Simulation summary

With r²SCAN+rVV10, we obtain for monoclinic Mg2O3Zn (C2/c) an atomic volume of 9 Å^3/atom.

Calculations on Li2VF6 (C2/m) with DFT (r2SCAN) (remark: the magnetic order is undecided) yield a largest atom-resolved magnetic moment of 0.77 μ_B, a saturation magnetization of 0.12 T and an energy gain of the FM state over the most stable alternative spin configuration of 0.0 meV per magnetic atom.

Calculations on tetragonal Ba4Cu2F4OSe2 (P-4m2) with hybrid DFT (HSE06) yield a calculated E_gap of 2.1 eV.

With the study of doping limits (r²SCAN, against HSE06's band edges), we obtain for rhombohedral BiO3Sc (R3c) an n-type doping limit (E_CBM − EF) of 1.44 eV and an EF − EV at the p-type doping limit of 1.17 eV.

Calculations on triclinic Cu3Ga3P8S4Si5 (P1) with hybrid DFT (HSE06) yield a calculated Eg (direct) of 2.09 eV, a ρ of 3.49 g/cm3 and an energy above the lowest-energy combination of other phases of 16 meV per atom.

With DFT (r2SCAN), we obtain for cubic LiPd2Y3 (Fd-3m) an atomic volume of 22 Å^3/atom.

With DFT (r2SCAN), we obtain for orthorhombic Mg6O8Ti (Cmcm) an atomic volume of 10 Å^3/atom.

Calculations on tetragonal OSc2SiSnY2 (P4/nmm) with DFT (r2SCAN) yield an atomic volume of 22 Å^3/atom.

Calculations on trigonal CdClHHgS3Zn (P3m1) with HSE06+D3 yield a ΔEf of -0.6 eV/atom.

Calculations on the (0001) surface of 3R-WS2 (R3m) with r²SCAN+D4 yield an E_surf of 0.2 J/m².

With DFT (r2SCAN), we obtain for tetragonal C2OTi6 (P4_2/mnm) a ΔEf of -1.2 eV/atom.

Calculations on orthorhombic B2Fe (Cmcm) with DFT (r2SCAN) yield a calculated E_gap of 0.0 eV.

With DFT (r2SCAN), we obtain for orthorhombic Co3Ni3Ti2 (Pmmm) a ρ of 8.13 g/cm3, an energy above the lowest-energy combination of other phases of 22 meV per atom, an E_coh of 5.00 eV/atom and an electronic DOS g(EF) of 0.32 per eV per atom.

Calculations on MoP (P-6m2) with DFT (r2SCAN) yield an atomic volume of 14 Å^3/atom. In experiments on MoP (P-6m2), the volume is 14.35 Å³/atom (diffraction).

Calculations on rhombohedral Mg6O9V2 (R-3) with DFT (r2SCAN) yield an atomic volume of 10 Å^3/atom.

Calculations on tetragonal Cu2I4Mg (I-42m) with r²SCAN+rVV10 yield a ΔEf of -0.6 eV/atom.

Calculations on monoclinic AlDy2O6Sc (P2_1/c) with DFT (r2SCAN) yield a r2SCAN high-frequency relative permittivity of 4.14.

With DFT (r2SCAN), we obtain for tetragonal B4Nb4ReW(111) (P4/m) an E_surf of 3.5 J/m².

Calculations on tetragonal N2Se2TiY2 (I4_1/acd) with DFT (r2SCAN) yield a ΔEf of -2.0 eV/atom.

Calculations on tetragonal Co2KNd2Si2 (P4/nmm) with r²SCAN+rVV10 yield a ΔEf of -0.5 eV/atom.

Calculations on orthorhombic LaSe3Tm (Cmcm) with r²SCAN+rVV10 yield an atomic volume of 27 Å^3/atom.

Calculations on monoclinic O19Ti10 (C2/m) with DFT-PBEsol yield a ρ of 4.03 g/cm3, an energy above the lowest-energy combination of other phases of 7 meV per atom and an electronic DOS g(EF) of 0.22 per eV per atom.

Calculations on the (132) surface of Hg3Te2Se (Imm2) with r²SCAN+rVV10 yield an E_surf of 0.3 J/m².

Calculations on hexagonal Rh3Ta4(30-31) (P6/mmm) with DFT (r2SCAN) yield a work function φ of 4.2 eV.

With DFT (r2SCAN), we obtain for orthorhombic LuNi(210) (Pnma) (no spin) a work function φ of 3.6 eV.

With DFT (r2SCAN), we obtain for Pb4Zr3TiO12 (I4mm) a ρ of 7.85 g/cm3, an energy above the lowest-energy combination of other phases of 40 meV per atom and an E_coh of 6.01 eV/atom.

Calculations on tetragonal Ag4O4Si (P4_2/n) with DFT (r2SCAN) yield a magnetic moment of 0.0 μB per atom.

Calculations on tetragonal Ba2Cl3KNi (P4/mmm) with hybrid DFT (HSE06) yield a calculated E_gap of 1.1 eV.

With r²SCAN+rVV10, we obtain for trigonal K2O8P2Zr (P-3) a ΔEf of -2.9 eV/atom.

With DFT (r2SCAN), we obtain for orthorhombic Ba4HNb9O16 (Cmmm) a ρ of 6.74 g/cm3, an energy above the lowest-energy combination of other phases of 51 meV per atom, an E_coh of 6.46 eV/atom and an electronic DOS g(EF) of 0.25 per eV per atom.

With r²SCAN+U, we obtain for triclinic CsLiNi12O18Sb2 (P1) a bulk modulus B of 93 GPa.

Calculations on orthorhombic SSeV (Imma) with DFT (r2SCAN) yield a bulk modulus B of 55 GPa.